crystal	space group	case	experiment	method	remark	result
MgYCuAsP	Cm, #8	-	-	HSE06	-	V/N 20 A^3/atom
Nb2Pt3	I4/mmm, #139	-	-	PBEsol	-	V/N 16 A^3/atom
TiIrGe	P-6m2, #187	uniaxial strain ∥ [0001]: +0.75%	unstrained TiIrGe (Pnma): band gap = 0 eV (a metal, no gap)	v2-sregTM	-	calculated band gap 0.0 eV
MgScTiCSn	Pmmm	+2.25% uniaxial strain along [010], other dimensions held	-	MACE-MPA-0 (machine-learned potential)	-	strain energy per atom 3.924 meV atom⁻¹; uniaxial normal stress (compression negative) 3.142 GPa
ScRhPtSn	I-4m2, #119	-	-	LDA	-	ΔE_f -0.9 eV atom⁻¹
ordered Hf0.75Zr0.25O2	C2/m, #12	-	-	PBEsol	without LO-TO splitting	highest Γ-point phonon frequency 782 cm-1
ordered In0.25Ga0.75P0.25Sb0.75	P3m1, #156	-	-	PBEsol	-	ΔE_f -0.1 eV atom⁻¹
LiPdP	F-43m, #216	fixed CuPdP cell	-	vdW-DF-cx	-	near-Fermi-level density of states (DOS, window half-width ≈ 0.2 eV) 0.510 states/eV per atom; average v_F 7.354 10⁵ m/s
GeHfO3	R3m, #160	-	-	HSE06	-	calculated band gap 4.7 eV
Ge3SeTe2	P3m1, #156	biaxially strained by +2.4% in the (0001) plane, cell otherwise fixed	-	r2SCAN	-	calculated band gap 0.8 eV
ordered Mg0.5Zn0.5GeAs2	Pc, #7	-	-	HISS	-	V/N 23 A^3/atom
Zr3Co6Al2In	Immm, #71	-	-	PBEsol	-	calculated band gap 0.0 eV
Mg2AgHg3	R-3m	-	-	r2SCAN	-	near-Fermi-level density of states (DOS, window half-width ≈ 0.4 eV) 0.304 states/eV per atom; highest zone-center phonon frequency of the computed cell 203.1 cm-1
Nb4Au	C2/m, #12	-	-	PBEsol	-	compression modulus 187 GPa
Zn2HfSiO6	R3, #146	-	-	r²SCAN+D3(BJ)-ATM	-	frequency of the lowest Γ-point optical mode (negative values denote imaginary frequencies) 72.63 cm-1; one-third of the trace of the high-frequency dielectric tensor 4.140; polarization-averaged long-wavelength refractive index 2.035; birefringence Δn (n_e − n_o) -0.032
1T-TiSe2	P-3m1, #164	uniaxial strain ∥ [1-100]: +1.2%	-	r²SCAN+D3(BJ)	-	average Poisson strain -0.303 %